DFT results

We ran r2SCAN+U on copper(II) aluminate (CuAl2O4) [I4_1/amd, tetragonal] (remark: without scattering by spins) and found that its lattice thermal conductivity along a at 300 K by the Boltzmann equation in r2SCAN+U is 5.99 W/(m K), its lattice thermal conductivity along b at 300 K by the Boltzmann equation in r2SCAN+U is 5.99 W/(m K), its lattice thermal conductivity along c at 300 K by the Boltzmann equation in r2SCAN+U is 6.62 W/(m K), its lattice thermal conductivity in its best direction at 300 K by the Boltzmann equation in r2SCAN+U is 6.62 W/(m K) and its mean lattice thermal conductivity with one isotope of each element at 300 K by the Boltzmann equation in r2SCAN+U is 6.22 W/(m K). When WMo2O6 [P321, trigonal] is calculated with r2SCAN+U (remark: without scattering by spins), the lattice thermal conductivity along a at 300 K by the Boltzmann equation in r2SCAN+U is 19.26 W/(m K), the lattice thermal conductivity along b at 300 K by the Boltzmann equation in r2SCAN+U is 19.26 W/(m K), the lattice thermal conductivity along c at 300 K by the Boltzmann equation in r2SCAN+U is 17.13 W/(m K), the lattice thermal conductivity in its best direction at 300 K by the Boltzmann equation in r2SCAN+U is 19.26 W/(m K) and the mean lattice thermal conductivity with one isotope of each element at 300 K by the Boltzmann equation in r2SCAN+U is 18.98 W/(m K). When inverse spinel nickel gallium oxide [Imma, orthorhombic] is calculated with r2SCAN+U (remark: without scattering by spins), the lattice thermal conductivity along a at 300 K by the Boltzmann equation in r2SCAN+U is 35.77 W/(m K), the lattice thermal conductivity along b at 300 K by the Boltzmann equation in r2SCAN+U is 35.39 W/(m K), the lattice thermal conductivity along c at 300 K by the Boltzmann equation in r2SCAN+U is 36.80 W/(m K), the lattice thermal conductivity in its best direction at 300 K by the Boltzmann equation in r2SCAN+U is 36.80 W/(m K) and the mean lattice thermal conductivity with one isotope of each element at 300 K by the Boltzmann equation in r2SCAN+U is 36.56 W/(m K). In experiments on NiGa2O4 (alloy, Fd-3m), the thermal conductivity is 4 W/(m K) (film, 40 nm, 295 K, time-domain thermoreflectance) and the thermal conductivity is 9 W/(m K) (film, 50 nm, 295 K, time-domain thermoreflectance). When Ta2V4O9 [P3c1] is calculated with r2SCAN+U (remark: without scattering by spins), the lattice thermal conductivity along a at 300 K by the Boltzmann equation in r2SCAN+U is 11.97 W/(m K), the lattice thermal conductivity along b at 300 K by the Boltzmann equation in r2SCAN+U is 11.97 W/(m K), the lattice thermal conductivity along c at 300 K by the Boltzmann equation in r2SCAN+U is 12.69 W/(m K), the lattice thermal conductivity in its best direction at 300 K by the Boltzmann equation in r2SCAN+U is 12.69 W/(m K) and the mean lattice thermal conductivity with one isotope of each element at 300 K by the Boltzmann equation in r2SCAN+U is 12.25 W/(m K). We ran r2SCAN+U on manganese(II) aluminate (MnAl2O4) [Pnma, orthorhombic] (remark: without scattering by spins) and found that its lattice thermal conductivity along a at 300 K by the Boltzmann equation in r2SCAN+U is 4.57 W/(m K), its lattice thermal conductivity along b at 300 K by the Boltzmann equation in r2SCAN+U is 9.58 W/(m K), its lattice thermal conductivity along c at 300 K by the Boltzmann equation in r2SCAN+U is 9.57 W/(m K), its lattice thermal conductivity in its best direction at 300 K by the Boltzmann equation in r2SCAN+U is 9.58 W/(m K) and its mean lattice thermal conductivity with one isotope of each element at 300 K by the Boltzmann equation in r2SCAN+U is 7.95 W/(m K). When HfVO4 [C2/m, monoclinic] is calculated with r2SCAN+U (remark: without scattering by spins), the lattice thermal conductivity along a at 300 K by the Boltzmann equation in r2SCAN+U is 6.92 W/(m K), the lattice thermal conductivity along b at 300 K by the Boltzmann equation in r2SCAN+U is 9.80 W/(m K), the lattice thermal conductivity along c at 300 K by the Boltzmann equation in r2SCAN+U is 6.05 W/(m K), the lattice thermal conductivity in its best direction at 300 K by the Boltzmann equation in r2SCAN+U is 9.80 W/(m K) and the mean lattice thermal conductivity with one isotope of each element at 300 K by the Boltzmann equation in r2SCAN+U is 7.48 W/(m K). We ran r2SCAN+U on BiCoTeO6 [P-31c, trigonal] and found that its lattice thermal conductivity along a at 300 K by the Boltzmann equation in r2SCAN+U is 9.11 W/(m K), its lattice thermal conductivity along b at 300 K by the Boltzmann equation in r2SCAN+U is 9.11 W/(m K), its lattice thermal conductivity along c at 300 K by the Boltzmann equation in r2SCAN+U is 6.11 W/(m K), its lattice thermal conductivity in its best direction at 300 K by the Boltzmann equation in r2SCAN+U is 9.11 W/(m K), its free path beyond which half of the heat is carried at 300 K by the Boltzmann equation in r2SCAN+U is 23.7 nm and its mean lattice thermal conductivity with one isotope of each element at 300 K by the Boltzmann equation in r2SCAN+U is 8.16 W/(m K). When NiSn(BO3)2 [R-3, rhombohedral] is calculated with r2SCAN+U (remark: without scattering by spins), the lattice thermal conductivity along a at 300 K by the Boltzmann equation in r2SCAN+U is 18.33 W/(m K), the lattice thermal conductivity along b at 300 K by the Boltzmann equation in r2SCAN+U is 18.33 W/(m K), the lattice thermal conductivity along c at 300 K by the Boltzmann equation in r2SCAN+U is 14.60 W/(m K), the lattice thermal conductivity in its best direction at 300 K by the Boltzmann equation in r2SCAN+U is 18.33 W/(m K) and the mean lattice thermal conductivity with one isotope of each element at 300 K by the Boltzmann equation in r2SCAN+U is 17.81 W/(m K). When Pt2TiO6 [C2/m, monoclinic] is calculated with r2SCAN+U, the lattice thermal conductivity along a at 300 K by the Boltzmann equation in r2SCAN+U is 22.04 W/(m K), the lattice thermal conductivity along b at 300 K by the Boltzmann equation in r2SCAN+U is 58.45 W/(m K), the lattice thermal conductivity along c at 300 K by the Boltzmann equation in r2SCAN+U is 13.60 W/(m K), the lattice thermal conductivity in its best direction at 300 K by the Boltzmann equation in r2SCAN+U is 58.45 W/(m K), the free path beyond which half of the heat is carried at 300 K by the Boltzmann equation in r2SCAN+U is 102.0 nm and the mean lattice thermal conductivity with one isotope of each element at 300 K by the Boltzmann equation in r2SCAN+U is 31.45 W/(m K). When Cu5V2O8 [P2_1/c, monoclinic] is calculated with r2SCAN+U (remark: without scattering by spins), the lattice thermal conductivity along a at 300 K by the Boltzmann equation in r2SCAN+U is 1.32 W/(m K), the lattice thermal conductivity along b at 300 K by the Boltzmann equation in r2SCAN+U is 1.78 W/(m K), the lattice thermal conductivity along c at 300 K by the Boltzmann equation in r2SCAN+U is 1.74 W/(m K), the lattice thermal conductivity in its best direction at 300 K by the Boltzmann equation in r2SCAN+U is 2.59 W/(m K) and the mean lattice thermal conductivity with one isotope of each element at 300 K by the Boltzmann equation in r2SCAN+U is 1.83 W/(m K). When CdZn3Ni4Pd2Pt2O16 [Pmm2, orthorhombic] is calculated with r2SCAN+U (remark: without scattering by spins), the lattice thermal conductivity along a at 300 K by the Boltzmann equation in r2SCAN+U is 19.62 W/(m K), the lattice thermal conductivity along b at 300 K by the Boltzmann equation in r2SCAN+U is 12.55 W/(m K), the lattice thermal conductivity along c at 300 K by the Boltzmann equation in r2SCAN+U is 12.12 W/(m K), the lattice thermal conductivity in its best direction at 300 K by the Boltzmann equation in r2SCAN+U is 19.62 W/(m K) and the mean lattice thermal conductivity with one isotope of each element at 300 K by the Boltzmann equation in r2SCAN+U is 15.08 W/(m K). We ran r2SCAN+U on Cs5Tl3Ni8Cr12O48 [R3] (remark: without scattering by spins) and found that its lattice thermal conductivity along a at 300 K by the Boltzmann equation in r2SCAN+U is 0.76 W/(m K), its lattice thermal conductivity along b at 300 K by the Boltzmann equation in r2SCAN+U is 0.76 W/(m K), its lattice thermal conductivity along c at 300 K by the Boltzmann equation in r2SCAN+U is 0.75 W/(m K), its lattice thermal conductivity in its best direction at 300 K by the Boltzmann equation in r2SCAN+U is 0.76 W/(m K) and its mean lattice thermal conductivity with one isotope of each element at 300 K by the Boltzmann equation in r2SCAN+U is 0.76 W/(m K). We ran r2SCAN+U on Rh2O3(II)-type diiron trioxide [Pbcn, orthorhombic] (remark: without scattering by spins) and found that its lattice thermal conductivity along a at 300 K by the Boltzmann equation in r2SCAN+U is 8.40 W/(m K), its lattice thermal conductivity along b at 300 K by the Boltzmann equation in r2SCAN+U is 9.36 W/(m K), its lattice thermal conductivity along c at 300 K by the Boltzmann equation in r2SCAN+U is 8.43 W/(m K), its lattice thermal conductivity in its best direction at 300 K by the Boltzmann equation in r2SCAN+U is 9.36 W/(m K) and its mean lattice thermal conductivity with one isotope of each element at 300 K by the Boltzmann equation in r2SCAN+U is 8.76 W/(m K). Measurements on Fe2O3 (haematite, R-3c) find a thermal conductivity of 12.1 W/(m K) (single crystal, along c, 298 K). Measurements on Fe2O3 (hematite, R-3c) find a thermal conductivity of 14.7 W/(m K) (in the basal plane, 298 K). We ran r2SCAN+U on Na2NiSnO4 [P2/m, monoclinic] (remark: without scattering by spins) and found that its lattice thermal conductivity along a at 300 K by the Boltzmann equation in r2SCAN+U is 9.49 W/(m K), its lattice thermal conductivity along b at 300 K by the Boltzmann equation in r2SCAN+U is 12.88 W/(m K), its lattice thermal conductivity along c at 300 K by the Boltzmann equation in r2SCAN+U is 6.28 W/(m K), its lattice thermal conductivity in its best direction at 300 K by the Boltzmann equation in r2SCAN+U is 12.88 W/(m K) and its mean lattice thermal conductivity with one isotope of each element at 300 K by the Boltzmann equation in r2SCAN+U is 9.51 W/(m K). When Ca5Co2Sc2O12 [C2, monoclinic] is calculated with r2SCAN+U (remark: without scattering by spins), the lattice thermal conductivity along a at 300 K by the Boltzmann equation in r2SCAN+U is 6.11 W/(m K), the lattice thermal conductivity along b at 300 K by the Boltzmann equation in r2SCAN+U is 3.62 W/(m K), the lattice thermal conductivity along c at 300 K by the Boltzmann equation in r2SCAN+U is 5.66 W/(m K), the lattice thermal conductivity in its best direction at 300 K by the Boltzmann equation in r2SCAN+U is 8.18 W/(m K) and the mean lattice thermal conductivity with one isotope of each element at 300 K by the Boltzmann equation in r2SCAN+U is 5.27 W/(m K). We ran r2SCAN+U on NiMnO3 [R3c, rhombohedral] (remark: without scattering by spins) and found that its lattice thermal conductivity along a at 300 K by the Boltzmann equation in r2SCAN+U is 26.04 W/(m K), its lattice thermal conductivity along b at 300 K by the Boltzmann equation in r2SCAN+U is 26.04 W/(m K), its lattice thermal conductivity along c at 300 K by the Boltzmann equation in r2SCAN+U is 28.27 W/(m K), its lattice thermal conductivity in its best direction at 300 K by the Boltzmann equation in r2SCAN+U is 28.27 W/(m K) and its mean lattice thermal conductivity with one isotope of each element at 300 K by the Boltzmann equation in r2SCAN+U is 27.27 W/(m K). We ran r2SCAN+U on NbV3O8 [Cm, monoclinic] (remark: without scattering by spins) and found that its lattice thermal conductivity along a at 300 K by the Boltzmann equation in r2SCAN+U is 5.28 W/(m K), its lattice thermal conductivity along b at 300 K by the Boltzmann equation in r2SCAN+U is 8.60 W/(m K), its lattice thermal conductivity along c at 300 K by the Boltzmann equation in r2SCAN+U is 5.46 W/(m K), its lattice thermal conductivity in its best direction at 300 K by the Boltzmann equation in r2SCAN+U is 8.60 W/(m K) and its mean lattice thermal conductivity with one isotope of each element at 300 K by the Boltzmann equation in r2SCAN+U is 6.48 W/(m K). When CoAlB2O6 [C2/c, monoclinic] is calculated with r2SCAN+U, the lattice thermal conductivity along a at 300 K by the Boltzmann equation in r2SCAN+U is 46.10 W/(m K), the lattice thermal conductivity along b at 300 K by the Boltzmann equation in r2SCAN+U is 49.61 W/(m K), the lattice thermal conductivity along c at 300 K by the Boltzmann equation in r2SCAN+U is 63.37 W/(m K), the lattice thermal conductivity in its best direction at 300 K by the Boltzmann equation in r2SCAN+U is 67.58 W/(m K), the free path beyond which half of the heat is carried at 300 K by the Boltzmann equation in r2SCAN+U is 119.9 nm and the mean lattice thermal conductivity with one isotope of each element at 300 K by the Boltzmann equation in r2SCAN+U is 54.34 W/(m K). When Mg6NiO8 [Fm-3m, cubic] is calculated with r2SCAN+U, the lattice thermal conductivity along a at 300 K by the Boltzmann equation in r2SCAN+U is 20.51 W/(m K), the lattice thermal conductivity along b at 300 K by the Boltzmann equation in r2SCAN+U is 20.51 W/(m K), the lattice thermal conductivity along c at 300 K by the Boltzmann equation in r2SCAN+U is 20.51 W/(m K), the lattice thermal conductivity in its best direction at 300 K by the Boltzmann equation in r2SCAN+U is 20.51 W/(m K), the free path beyond which half of the heat is carried at 300 K by the Boltzmann equation in r2SCAN+U is 49.1 nm and the mean lattice thermal conductivity with one isotope of each element at 300 K by the Boltzmann equation in r2SCAN+U is 21.39 W/(m K). When NaAgCu2O4 [P-1] is calculated with r2SCAN+U (remark: without scattering by spins), the lattice thermal conductivity along a at 300 K by the Boltzmann equation in r2SCAN+U is 16.38 W/(m K), the lattice thermal conductivity along b at 300 K by the Boltzmann equation in r2SCAN+U is 8.35 W/(m K), the lattice thermal conductivity along c at 300 K by the Boltzmann equation in r2SCAN+U is 13.78 W/(m K), the lattice thermal conductivity in its best direction at 300 K by the Boltzmann equation in r2SCAN+U is 20.91 W/(m K) and the mean lattice thermal conductivity with one isotope of each element at 300 K by the Boltzmann equation in r2SCAN+U is 12.75 W/(m K). When MgNiO2 [P4_2/mmc, tetragonal] is calculated with r2SCAN+U (remark: without scattering by spins), the lattice thermal conductivity along a at 300 K by the Boltzmann equation in r2SCAN+U is 39.55 W/(m K), the lattice thermal conductivity along b at 300 K by the Boltzmann equation in r2SCAN+U is 39.55 W/(m K), the lattice thermal conductivity along c at 300 K by the Boltzmann equation in r2SCAN+U is 40.57 W/(m K), the lattice thermal conductivity in its best direction at 300 K by the Boltzmann equation in r2SCAN+U is 40.57 W/(m K) and the mean lattice thermal conductivity with one isotope of each element at 300 K by the Boltzmann equation in r2SCAN+U is 40.95 W/(m K). When BiMnGaO5 [P-1, triclinic] is calculated with r2SCAN+U (remark: without scattering by spins), the lattice thermal conductivity along a at 300 K by the Boltzmann equation in r2SCAN+U is 3.44 W/(m K), the lattice thermal conductivity along b at 300 K by the Boltzmann equation in r2SCAN+U is 3.33 W/(m K), the lattice thermal conductivity along c at 300 K by the Boltzmann equation in r2SCAN+U is 3.59 W/(m K), the lattice thermal conductivity in its best direction at 300 K by the Boltzmann equation in r2SCAN+U is 3.84 W/(m K) and the mean lattice thermal conductivity with one isotope of each element at 300 K by the Boltzmann equation in r2SCAN+U is 3.43 W/(m K).